## RhNi2Nd2 (space group Cmce)
r²SCAN results
remark: 4f moments left out
net magnetic moment: 0.00 μB/atom

## W7Mo (space group R-3m), dilute Fe solute
r²SCAN results
heat of solution of Fe: 0.71 eV
heat of solution of Fe at saturation: 0.71 eV
change of volume by one atom of Fe: -3.0 Å³

## gold(I) sulfide (space group Pn-3m)
B3LYP results
net magnetic moment: 0.00 μB/atom

## α-cadmium sulfate
r²SCAN results
density: 4.71 g/cm³
energy above competing phases: -92 meV/atom
cohesive energy: 4.10 eV/atom
experiment: density = 4.691 g/cm³ (293 K)

## CrLu7Gd8O24 (space group P-1)
r²SCAN results
remark: the magnetic order is undecided
largest atomic moment: 6.85 μB
magnetisation: 0.24 T
lead of parallel spins over the best other order: -3 meV per magnetic atom

## trirutile WV2O6
HSE06 (on a learned potential's structures, which DFT didn't relax again where its forces were small, with any size correction from that potential's own relaxations, and in HSE06's lattice) results
migration barrier for interstitial H in all three directions, by HSE06: 1.211 eV

## CrNdB4 (space group Pbam)
r2SCAN+rVV10 results
volume: 10.5 Å³/atom

## Ga4Sr (space group I4/mmm), temperature: 1200
PET-MAD, by classical dynamics at 300 K results
linear thermal expansion at 300 K in dynamics under a universal potential: 24.7 10⁻⁶/K

## ordered Mg0.25Hg0.75Te(100) surface (space group P-43m)
RPBE results
remark: relaxed again to a volume 10% larger than its try's
adsorption energy of H by RPBE: 1.15 eV

## Cu8Si (space group I4/mmm)
revTPSS results
density: 8.73 g/cm³
states at Fermi level: 0.30 per eV per atom

## LiAlSe2 (space group Pna21), (100) surface
r²SCAN results
surface energy: 0.53 J/m2

## CrB-type LaGa (space group Cmcm), (010) surface
r²SCAN results
surface energy: 0.56 J/m2

## Ga2GeI8 (space group C2/m), (11-1) surface
r2SCAN+rVV10 results
surface energy: 0.21 J/m2

## potassium dimolybdate(001) surface (space group P-1)
r²SCAN results
ionization energy: 6.74 eV

## Pt6CaKB2 (space group P6/mmm)
r2SCAN+rVV10 results
density: 13.72 g/cm³
energy above competing phases: 41 meV/atom
cohesive energy: 5.78 eV/atom
states at Fermi level: 0.25 per eV per atom

## Gd3Ga5O12 garnet, Cl interstitial defect
r²SCAN results
remark: with one O atom pushed out of its site, with the framework broken
binding energy of one added Cl atom: -4.21 eV

## Al2GaN3 (space group Cmc2_1)
r²SCAN results
formation energy: -1.30 eV/atom

## WC-type niobium nitride (space group P-6m2), S in dilute solid solution
r²SCAN results
heat of solution of S on N's site: 0.00 eV
heat of solution of S on N's site at saturation: 1.91 eV
change of volume by one atom of S on N's site: 9.6 Å³

## RuMnAs2 (space group Pmn2_1)
r²SCAN results
density: 8.08 g/cm³
energy above competing phases: 55 meV/atom
cohesive energy: 4.18 eV/atom
states at Fermi level: 0.47 per eV per atom

## Bi2CeLi3 (space group P-3m1)
r2SCAN+rVV10 results
largest atomic moment: 1.08 μB
magnetisation: 0.00 T
lead of parallel spins over the best other order: -4 meV per magnetic atom

## Ca2Rh3P3 (space group Immm), (015) surface
r²SCAN results
work function: 3.95 eV

## ordered LiTe0.5S1.5 (space group P2_1/c)
r²SCAN results
computed band gap: 1.35 eV
experiment: optical gap = 1.95 eV (at an unstated temperature, from the optical absorption spectrum)

## Bi2Tl3K3(010) surface (space group Cmcm)
RPBE results
remark: relaxed again to a c axis 7% longer than its try's
adsorption energy of H by RPBE: 0.34 eV

## InSiSe3 (space group P-31m)
G0W0 from r2SCAN (with r2SCAN's spin-orbit coupling added) results
computed least direct gap by G0W0 with spin-orbit coupling: 2.19 eV
computed excess of the least direct gap over the band gap by G0W0 with spin-orbit coupling: 0.33 eV

## AlTa3(111) surface (space group Pm-3n)
r2SCAN+rVV10 results
surface energy: 2.57 J/m2

## Ru4Fe2Y3 (space group P-1), neutral vacant Fe site
r2SCAN+rVV10 results
change of the net moment by a vacancy: -6.18 μB

## ScPt8 (space group I4/mmm), neutral Pt vacancy, Pt-rich
PBEsol results
formation energy: 1.22 eV

## Hg7PtIn32Se24 (space group P1), (001) surface
r2SCAN+rVV10 results
surface energy: 0.43 J/m2

## Ga2La (space group P6/mmm)
r²SCAN results
bulk modulus: 73 GPa

## Nb24LuLa7O72 (space group P1), no spin
r²SCAN results
volume: 14.0 Å³/atom

## NbZrB3 (space group Cmcm)
r²SCAN results
volume: 10.7 Å³/atom

## ZnCu2Ho2(001) surface (space group P4/mbm), slab: large
RPBE results
adsorption energy of H by RPBE: -0.838 eV